Crystal, Space group, Method, ΔEf [eV atom⁻¹], observed
LaCdTl, P-62m, DFT (r2SCAN), -0.49, -
Zr4NiSi, P4/mcc, DFT (r2SCAN), -0.52, -
SnTe, #36, r²SCAN+rVV10, -0.27, "SnTe (NaCl structure (B1), Fm-3m): formation enthalpy = -61.2 kJ/mol (298 K)"
CCl4, #217, rev-vdW-DF2, -0.27, -
Zn(NH2)Cl, #24, r²SCAN+rVV10, -0.78, -
B1 LaP, -, r²SCAN+rVV10, -1.82, formation enthalpy = -72.2 kcal/mol (NaCl type)
1T-SiTe2, #164, r²SCAN+D4, 0.04, -
Bi2NiTiO6, #146, r²SCAN+U, -1.92, -
HgSiSe3, #4, r²SCAN+rVV10, -0.37, -
La2AcTl, P42/mmc, r²SCAN+rVV10, -0.28, -
Be4N2S, Fd-3m, DFT (r2SCAN), -1.15, -
CsVN2, #227, DFT (r2SCAN), -0.96, -
Li2BeF4, Fddd, r²SCAN+rVV10, -3.32, Li2BeF4 (R-3): formation enthalpy = -543.4 kcal/mol (298 K)
Na2PtH4, #139, r²SCAN+rVV10, -0.43, -
Ba2ThTiO6, #148, DFT (r2SCAN), -3.48, -
BaTiS3, #36, DFT (r2SCAN), -1.95, -
TaO2, #20, r²SCAN+rVV10, -2.84, -
K2AlF5, #123, r²SCAN+rVV10, -3.55, -
moncheite (PtTe2), -, r²SCAN+D4, -0.43, "formation enthalpy = -81 kJ/mol, or -0.28 eV/atom (powder, 298.15 K, calorimetry)"
SrTl2Al2, #139, r²SCAN+rVV10, -0.12, -
SrSiF6, #148, DFT (r2SCAN), -3.78, -
CoAlSi, #129, DFT (r2SCAN), -0.31, -
AlWO4, #12, hybrid DFT (HSE06), -2.52, -
Sr2Ga3SnH3, #156, r²SCAN+rVV10, -0.55, -
SnF2, I4mm, DFT (r2SCAN), -2.29, "SnF2 (C2/c): formation enthalpy = -648.5 kJ/mol, or -2.24 eV/atom (298.15 K)"
Ho2Ni3B6, #65, DFT (r2SCAN), -0.63, -
LiTaS3, R3c, DFT (r2SCAN), -1.14, -
Mg5In, #164, DFT (r2SCAN), -0.02, -
LiBa2Bi3, I4mm, DFT (PBE), -0.71, -
Li5Cu5Zn6Ga4, #82, DFT (r2SCAN), -0.21, -
Th2AsON, #156, hybrid DFT (HSE06), -2.43, -
LaZnIn2Al, I4mm, DFT (r2SCAN), -0.47, -